PtSn4 [Ccce, No. 68], (001) in-plane biaxial strain of -0.75%
functional: LDA
unit cell dimension a: 6.329 Å
cell length b: 11.20 Å
cell length c: 6.407 Å
density ρ: 9.794 g/cm3
mean NN distance: 2.768 Å
shortest Pt–neighbor distance in the first coordination shell: 2.768 Å
experiment: PtSn4 (orthorhombic PtSn4 type, Ccce): a = 6.421, b = 11.359, c = 6.377 Å (single crystal, 300 K, Ccca setting, single-crystal X-ray diffraction, on the paper's own axes)

Cs2Te3 [Cmc21], +1.5% shear strain between [100] and [010]
functional: PBEsol
electron band mass: 0.56 mₑ

Bh-ordered CoPt
functional: EAM (force field)
K0: 242 GPa

epsilon-indium(II) selenide, (0001) in-plane biaxial strain of -2%
functional: PET-OMAD-S+D3(BJ) (machine-learned potential)
remark: without LO-TO splitting
highest-frequency Γ mode without LO–TO splitting: 239 1/cm
experiment: unstrained InSe (P-6m2): highest zone-centre phonon 226 cm⁻¹ (Raman scattering)

CoCu3Al4 [P3m1]
functional: PBEsol
density ρ: 5.592 g/cm3
mean NN distance: 2.538 Å
unit cell dimension a: 2.699 Å
cell length c: 16.82 Å
average Al-site bond length (12 nearest neighbors): 2.707 Å

IrCuAl4 [P4/mmm, No. 123]
functional: MACE-MPA-0 (machine-learned potential)
isotropic shear modulus μ (Hill approximation): 54.62 GPa
E_VRH: 142.0 GPa
elastic stiffness constant C11: 219.8 GPa
elastic stiffness constant C12: 43.50 GPa
elastic stiffness constant C13: 72.72 GPa
elastic stiffness constant C33: 257.4 GPa

Pt2GeSi [Pmc21, No. 26], (001) in-plane biaxial strain of +3%
functional: r²SCAN
theoretical band gap Eg: 0.0 eV

scandium sesquioxide (Sc2O3) [P-3m1, No. 164]
functional: HSE06
theoretical band gap Eg: 5.1 eV
experiment: Sc2O3 (Ia-3): band gap 6.3 eV

MgCd4Se2Te3 [I-4m2, No. 119], [110] axis strained uniaxially by -1.5%
functional: PBEsol
unit cell dimension a: 4.464 Å
cell length c: 31.27 Å
density ρ: 5.410 g/cm3
mean NN distance: 2.707 Å
shortest Mg–neighbor distance in the first coordination shell: 2.593 Å
longest Mg bond length in the first coordination shell: 2.593 Å

Li2LaIn [Fm-3m, No. 225]
functional: LDA
remark: doubtful
D(E) averaged from about 0.2 eV below to about 0.2 eV above EF: 0.293 states/eV per atom
avg. Fermi velocity vF: 3.666 10⁵ m/s

Sn4SSe2Te [Pmmm, No. 47]
functional: PET-OMat-S (machine-learned potential)
mean atomic volume: 28 Å³/atom

ScInN2 [R-3m, No. 166], (11-20) in-plane biaxial strain of +1%
functional: PBE
theoretical minimum vertical band gap: 2.444 eV

AgCuO [Cmcm], -1.5% biaxial strain in the (100) plane
functional: PET-OMat-S (machine-learned potential)
strain-induced change in total energy: 1.260 meV atom⁻¹
average of the two in-plane principal stresses (tension taken as positive): -1.002 GPa

stannic sulfide (SnS2), atomically thin sheet, strained +4% along both in-plane axes
functional: TPSS
harmonic mean of the directional hole effective masses: 1.976 mₑ
strain-induced change in total energy: 28.70 meV atom⁻¹
average in-plane stress (tensile positive): 2.873 N/m

InAlP2 [P-4m2, No. 115], -1.5% biaxial strain in (001), no Poisson relaxation
functional: GFN1-xTB (tight binding)
strain-induced change in total energy: 5.384 meV atom⁻¹
average of the two in-plane principal stresses (tension taken as positive): -2.514 GPa

Li4AuInPb2 [R-3m, No. 166]
functional: PBE
density ρ: 8.023 g/cm3
mean NN distance: 2.848 Å
unit cell dimension a: 4.796 Å
cell length c: 23.50 Å
average Pb-site bond length (14 nearest neighbors): 3.133 Å